DFT results

trigonal CsK2I3 (P-3m1)
functional: PET-MAD-S 1.6+D3(BJ) (machine-learned potential)
remark: without LO-TO splitting
maximum zone-center phonon frequency (no LO-TO splitting): 128 cm^-1

monoclinic PtCl3I (C2/m), (001) in-plane biaxial strain of +2.4%, no out-of-plane cell relaxation
functional: r2SCAN+D3(BJ)
remark: doubtful; without LO-TO splitting
maximum zone-center phonon frequency (no LO-TO splitting): 326 cm^-1

monoclinic AsTe2 (C2/m)
functional: HISS
theoretical band-gap energy: 0.00 eV

orthorhombic Ba5SSe4 (Immm), +2.4% strain applied along the [010] axis
functional: r2SCAN meta-GGA
mean atomic volume: 36.6 Å^3/atom

cubic KNaCdSn (F-43m)
functional: DFT-LDA
density of states within about 0.2 eV of the Fermi energy: 0.154 states/eV per atom
mean Fermi speed: 5.645 10⁵ m/s

orthorhombic ZrAgGa (Amm2)
functional: HSE12s
density of states within about 0.4 eV of the Fermi energy: 0.501 states/eV per atom

hexagonal aluminum diboride (AlB2) (P6/mmm), uniaxial ε_[0001] = +1%, ε⊥ = 0
functional: r2SCAN meta-GGA
remark: without LO-TO splitting
maximum zone-center phonon frequency (no LO-TO splitting): 1003 cm^-1
expt.: unstrained AlB2 (hexagonal AlB2-type, P6/mmm): highest zone-centre phonon = 980 cm⁻¹ (Raman scattering)

monoclinic MgIn2S2Te2 (C2)
functional: DFT-LDA
remark: doubtful
reciprocal of the direction-averaged inverse hole effective mass: 0.272 mₑ

hexagonal CuScSn (P63mc)
functional: GGA-PBEsol
remark: without LO-TO splitting
maximum zone-center phonon frequency (no LO-TO splitting): 253 cm^-1

trigonal Ge5C (P3m1)
functional: HSE06 hybrid DFT
remark: without LO-TO splitting
maximum zone-center phonon frequency (no LO-TO splitting): 650 cm^-1

AgAlO2 (Pna21), -2.4% biaxial strain in the (001) plane
functional: GGA-PBEsol
strain energy Es: 7.095 meV atom⁻¹
average in-plane stress (tensile positive): -3.912 GPa

SrSnN2 (I-42d)
functional: PBEsol+D3(BJ)-ATM
formation energy from the elements: -0.56 eV atom⁻¹

orthorhombic Ta2ZrSi6 (C222)
functional: DFT-LDA
mean atomic volume: 14.6 Å^3/atom

orthorhombic RuWCN (Pmn21)
functional: OFR2
remark: doubtful: it includes the strain energy of another functional's geometry
formation energy from the elements: -0.02 eV atom⁻¹

rhombohedral Ga4AlAs5 (R3m)
functional: PET-MAD-S 1.6+D3(BJ) (machine-learned potential)
formation energy from the elements: -0.47 eV atom⁻¹

rhombohedral In3Ga4P6As (R3m), (0001) in-plane biaxial strain of +3%, no out-of-plane cell relaxation
functional: r2SCAN meta-GGA
theoretical Eg^dir: 0.786 eV

cubic MgIn3 (Pm-3m)
functional: GGA-PBEsol
elastic modulus C44: 11.39 GPa
VRH Poisson's ratio: 0.403
longitudinal acoustic velocity (polycrystalline average): 3.021 km/s
polycrystalline transverse sound velocity: 1.220 km/s
θD from the mean sound velocity: 142.9 K

trigonal V2Re (P-3m1)
functional: HSE06 hybrid DFT
theoretical band-gap energy: 0.00 eV

BaScSi (P4/nmm)
functional: DFT-LDA
formation energy from the elements: -0.53 eV atom⁻¹

orthorhombic AuGaSTe (I212121)
functional: GGA-PBEsol
remark: without LO-TO splitting
maximum zone-center phonon frequency (no LO-TO splitting): 299 cm^-1

trigonal TlCu3O2 (P-3m1)
functional: MACE-MPA-0 (machine-learned potential)
mean atomic volume: 17.6 Å^3/atom

KBaSeCl (P4/mmm)
functional: DFT-LDA
remark: doubtful
reciprocal of the direction-averaged inverse hole effective mass: 0.429 mₑ

tetragonal ZrTiAl6 (P4/mmm)
functional: MACE-MPA-0 (machine-learned potential)
isotropic shear modulus μ (Hill approximation): 64.81 GPa
Young's modulus (Voigt–Reuss–Hill average): 162.8 GPa
elastic modulus C11: 177.9 GPa
elastic modulus C12: 78.08 GPa
elastic modulus C13: 79.18 GPa
elastic modulus C33: 173.7 GPa

tetragonal KSe8 (I-4m2)
functional: r2SCAN meta-GGA
remark: doubtful: it relaxed to a cell whose proportions differ from the given one's by over 8%
density of states within about 0.2 eV of the Fermi energy: 0.429 states/eV per atom